hexagonal AgBiCd (space group P63mc)
functional: PBEsol
remark: without LO-TO splitting
top zone-centre optical mode: 127 cm-1

tetragonal PbVZr (space group I4/mmm), cell parameters taken from ZrVSb
functional: PET-MAD-S 1.6 (machine-learned potential)
remark: without LO-TO splitting
top zone-centre optical mode: 277 cm-1

BaPdCuGa (space group R3m)
functional: rev-vdW-DF2
remark: without LO-TO splitting
top zone-centre optical mode: 211 cm-1

trigonal O6OsSr2 (space group P-3)
functional: PBEsol
remark: without LO-TO splitting
top zone-centre optical mode: 803 cm-1

orthorhombic Au2GeS4Si (space group Fmm2)
functional: r²SCAN
remark: without LO-TO splitting
top zone-centre optical mode: 513 cm-1

orthorhombic GaHfW (space group Imma)
functional: PBEsol
remark: without LO-TO splitting
top zone-centre optical mode: 323 cm-1

tetragonal CoGe2Hf (space group P4/nmm), +4.5% (110) biaxial strain
functional: r²SCAN
remark: without LO-TO splitting
top zone-centre optical mode: 307 cm-1

monoclinic Cu2Ga2STe3 (space group C2)
functional: PBEsol
remark: without LO-TO splitting
top zone-centre optical mode: 304 cm-1

V4Rh (space group C2/m)
functional: HSE06
remark: without LO-TO splitting
top zone-centre optical mode: 318 cm-1

orthorhombic CoMn (space group Cmmm)
functional: PET-OMat-S (machine-learned potential)
remark: not the ground state; without LO-TO splitting
top zone-centre optical mode: 240 cm-1

tetragonal ordered Mg0.5Hg0.5Te (space group I-42d)
functional: HSE06
remark: without LO-TO splitting
top zone-centre optical mode: 254 cm-1

tetragonal Rh3Sc2Y (space group P4/mmm)
functional: PET-OMAD-S (machine-learned potential)
remark: without LO-TO splitting
top zone-centre optical mode: 286 cm-1

trigonal BaN2Pb2 (space group P-3m1)
functional: HSE06
remark: without LO-TO splitting
top zone-centre optical mode: 480 cm-1

HgZnSSe (space group P63mc)
functional: PBEsol
remark: without LO-TO splitting
top zone-centre optical mode: 320 cm-1

trigonal HfS3Se5Zr3 (space group P3m1)
functional: HSE06+D3(BJ)
remark: without LO-TO splitting
top zone-centre optical mode: 344 cm-1

tetragonal HfIn6Mg2Zr3 (space group I4mm), pressure: 1.5 GPa
functional: PET-OMAD-S (machine-learned potential)
remark: without LO-TO splitting
top zone-centre optical mode: 257 cm-1

orthorhombic iron monoaluminide (space group Imma), pressure: 2 GPa
functional: PET-OMat-S (machine-learned potential)
remark: doubtful: it relaxed to a cell whose proportions differ from the given one's by over 8%; without LO-TO splitting
top zone-centre optical mode: 380 cm-1

hexagonal LiPSr (space group P-6m2), -2.4% (11-20) biaxial strain
functional: LDA
remark: without LO-TO splitting
top zone-centre optical mode: 476 cm-1

orthorhombic CdHg3Se5Zn (space group Imm2), pressure: 8 GPa
functional: r²SCAN
remark: without LO-TO splitting
top zone-centre optical mode: 246 cm-1

rhombohedral AgBa2Br6Rb (space group R3)
functional: MACE-MPA-0 (machine-learned potential)
remark: without LO-TO splitting
top zone-centre optical mode: 127 cm-1

monoclinic CsI4K2Rb (space group P2/m)
functional: SevenNet-l3i5 (machine-learned potential)
remark: without LO-TO splitting
top zone-centre optical mode: 99 cm-1

orthorhombic GaMgRu (space group Pmmm)
functional: PET-OMat-S (machine-learned potential)
remark: without LO-TO splitting
top zone-centre optical mode: 309 cm-1

CrB-type scandium monosilicide
functional: GAM
remark: without LO-TO splitting
top zone-centre optical mode: 484 cm-1

NiAs-type AlAs (space group P63/mmc)
functional: PBEsol
remark: without LO-TO splitting
top zone-centre optical mode: 387 cm-1
experiment: AlAs (zinc blende, F-43m): highest zone-centre phonon 363 cm⁻¹ (Raman)

Cs2RbInF6 (space group R-3)
functional: r²SCAN
remark: without LO-TO splitting
top zone-centre optical mode: 495 cm-1

TaNbRu4Rh2 (space group P4/mmm)
functional: PBEsol
remark: without LO-TO splitting
top zone-centre optical mode: 215 cm-1

tetragonal ordered Cd0.8Hg0.2Te (space group I-4)
functional: r²SCAN
remark: without LO-TO splitting
top zone-centre optical mode: 149 cm-1

rhombohedral AlAs3Ga4P2 (space group R3m), +3% (0001) biaxial strain
functional: PBEsol
remark: without LO-TO splitting
top zone-centre optical mode: 386 cm-1

trigonal HfS4Se2Zr2 (space group P-3m1)
functional: HSE06+D3(BJ)
remark: without LO-TO splitting
top zone-centre optical mode: 353 cm-1

tetragonal GaY5 (space group P4/mmm)
functional: SevenNet-0 (machine-learned potential)
remark: without LO-TO splitting
top zone-centre optical mode: 120 cm-1

trigonal Al3BN2P2 (space group P3m1)
functional: MACE-MPA-0 (machine-learned potential)
remark: without LO-TO splitting
top zone-centre optical mode: 1142 cm-1

h-boron nitride (space group P63/mmc), +3% shear, axes [1-100] and [0001]
functional: rev-vdW-DF2
remark: doubtful: the differences between the cells may be largely numerical noise or rounding; without LO-TO splitting
top zone-centre optical mode: 1354 cm-1
experiment: unstrained BN (hexagonal, AA' stacking, P63/mmc): highest zone-centre phonon 1367 cm⁻¹ (infrared spectroscopy)